Simulation summary

LDA run on Zr3CN2 [Immm] (remark: doubtful: it includes the strain energy of another functional's geometry) finished: formation energy per atom = -2.0 eV atom⁻¹
GFN1-xTB (tight binding) run on luzonite-type Ga₃InP₄ finished: longitudinal sound speed in the polycrystalline material = 5.360 km/s, polycrystalline transverse sound velocity = 2.836 km/s, Debye temperature from elastic constants = 331.2 K
PBEsol run on diamond (C), V_{C}× defect, 54-site supercell finished: theoretical largest eigenvalue gap in the neighborhood of the Fermi level = 2.009 eV, theoretical HOMO-LUMO gap = 0.000 eV; vs experimental value: undoped C (diamond, Fd-3m): band gap 5.5 eV (bulk)
PBEsol run on alpha-Al₂O₃, N_{O} defect, 1 of 24 replaced finished: a-axis lattice constant = 4.788 Å, lattice parameter c = 13.04 Å, average nearest-neighbor distance at the 4-coordinate dopant site = 1.953 Å, volume change per atom = 0.645 %
SevenNet-l3i5 (machine-learned potential) run on Cd₂O₄Sn(010) surface [#55], 5.0 Å slab finished: surface formation energy = 0.8 J m-2
HSE06@PBE run on Ta2O5 [Cmmm], N substituting for O (site 3 of 3), under +1.5% of biaxial strain in the (001) plane, 1 in 20 finished: theoretical largest eigenvalue gap in the neighborhood of the Fermi level = 2.709 eV, theoretical HOMO-LUMO gap = 2.709 eV, net spin magnetisation per cell = 1 Bohr magnetons, largest on-site spin moment = 0.256 Bohr magnetons; vs experimental value: undoped Ta2O5 (Amm2): band gap 4.0 eV (powder, diffuse reflectance)
PBEsol run on Ga2AlAsSb2 [P3m1] finished: minimum optical phonon frequency ω_min at the Γ point (imaginary modes negative) = 41.30 cm-1
PBEsol run on AlGa₅N₆ [#8], Al_{Ga}× defect (site 1 of 5), supercell size: 36 atoms, reference: pure elements finished: E_form = -1.7 eV
PBEsol run on Mg₃O₅Zn₂, (100) surface slab, ~13 Å slab cut parallel to {211} of the cubic parent structure, with Sn occupying the outermost Zn sites finished: average distance from each atom to its closest neighbor = 2.043 Å, thickness between the outermost atoms = 12.57 Å, substituent–host NN distance in the slab = 2.126 Å
PBEsol run on L10 FePt [P4/mmm], (101) surface, 17.5 Å film finished: surface formation energy = 2.1 J m-2
r2SCAN run on Hf₃Se₈W [#25] finished: density of states N(E) averaged over approximately EF ± 0.4 eV = 0.325 states/eV per atom
PET-MAD-S 1.6 (machine-learned potential) run on As₃Ga₂In [#8], S_{As} defect (next to 4 Ga), biaxially strained by +0.8% in the (101̄0) plane ({211} in cubic notation), substituted fraction 1/12 finished: substitution energy E_sub = -0.1 eV
SevenNet-0 (machine-learned potential) run on rock-salt SnP [Fm-3m] finished: V/N = 22 Å³ per atom
PBEsol run on hcp Li [P63/mmc], (0001) surface, 12.7 Å film finished: density of states N(E) averaged over approximately EF ± 0.2 eV = 0.521 states/eV per atom
r2SCAN run on ClK₂PPb(100) surface [#65], 6.5 Å slab finished: average distance from each atom to its closest neighbor = 2.983 Å, film thickness (nucleus to nucleus) = 5.140 Å, minimum interatomic distance = 2.611 Å
HSE06@PBE run on SnGeSeTe [Pm], sheet, 2 layers finished: theoretical band gap = 1.0 eV
MACE-MPA-0 (machine-learned potential) run on NaO₆ScSi₂ pyroxene(001) surface, 7.7 Å slab finished: surface formation energy = 1.3 J m-2
HSE06@PBE run on BeO₂Zn(112̄0) surface [#156], 8.9 Å slab finished: electron affinity χ = 3.2 eV
PET-OMat-S (machine-learned potential) run on Ag₃Ir [#221] finished: mixing enthalpy (reference states: Ir and Ag, both in space group Fm3̄m) = 398.3 meV atom⁻¹
r2SCAN run on C₄HfMoSi₂ [#156], V_{Si}× defect (site 1 of 2), 32-site supercell finished: density of states N(E) averaged over approximately EF ± 0.4 eV = 0.318 states/eV per atom
PET-MAD-S 1.6+D3(BJ) (machine-learned potential) run on CdN₂Si(112̄0) surface [#160], 4.7 Å slab finished: surface formation energy = 1.1 J m-2
PBE run on calcite-type CMnO₃, V_{Mn}× defect, 40-site supercell finished: net spin magnetisation per cell = 3 Bohr magnetons, largest on-site spin moment = 4.397 Bohr magnetons
PBEsol run on Ag₂O [#134], Zn_{Ag} defect, biaxial ε∥ = -0.8% on (001), doping level 1/16 finished: substitution energy E_sub = -1.1 eV
r2SCAN+D3(BJ) run on MoS₂Te₆W₃ [#6] finished: a-axis lattice constant = 6.257 Å, b-axis length = 3.385 Å, lattice parameter c = 13.77 Å, angle between the a and c axes of the conventional cell = 90.04 degrees